vdW-DF run on rock-salt magnesium selenide finished: cell volume per atom = 22.1 A^3/atom
PET-OMat-S (machine-learned potential) run on SiGeO4 in C222_1 finished: cell volume per atom = 15.3 A^3/atom
GFN1-xTB (tight binding) run on SiGe7 in P-43m finished: cell volume per atom = 24.0 A^3/atom
PET-MAD-S 1.6 (machine-learned potential) run on In2Al6As5N3 in Pm finished: cell volume per atom = 18.3 A^3/atom
Stillinger-Weber (force field) run on ZnCd3SSeTe2 in Pmm2 finished: cell volume per atom = 28.6 A^3/atom
DFT (PBE) run on NiCuAg in Cmcm finished: cell volume per atom = 13.6 A^3/atom
GFN1-xTB (tight binding) run on Al4AsP3 in P-43m finished: cell volume per atom = 21.4 A^3/atom
non-SCC DFTB (tight binding) run on silica in C222_1 finished: cell volume per atom = 13.9 A^3/atom; vs measured: volume = 15.08 Å³/atom (diffraction)
PET-OMAD-S+D3(BJ) (machine-learned potential) run on CdZnTe2 in P3m1 finished: cell volume per atom = 29.9 A^3/atom
DFT (PBEsol) run on corundum-type Ti2O3 in R-3c finished: cell volume per atom = 10.2 A^3/atom; vs measured: volume = 10.44 Å³/atom (diffraction)
MACE-MPA-0 (machine-learned potential) run on lanthanum tantalate in P2/c finished: cell volume per atom = 14.1 A^3/atom; vs measured: LaTaO4 (Cmc21): volume = 13.61 Å³/atom (diffraction)
EAM (force field) run on hcp silver in P6_3/mmc finished: cell volume per atom = 17.1 A^3/atom; vs measured: volume = 17.81 Å³/atom (diffraction)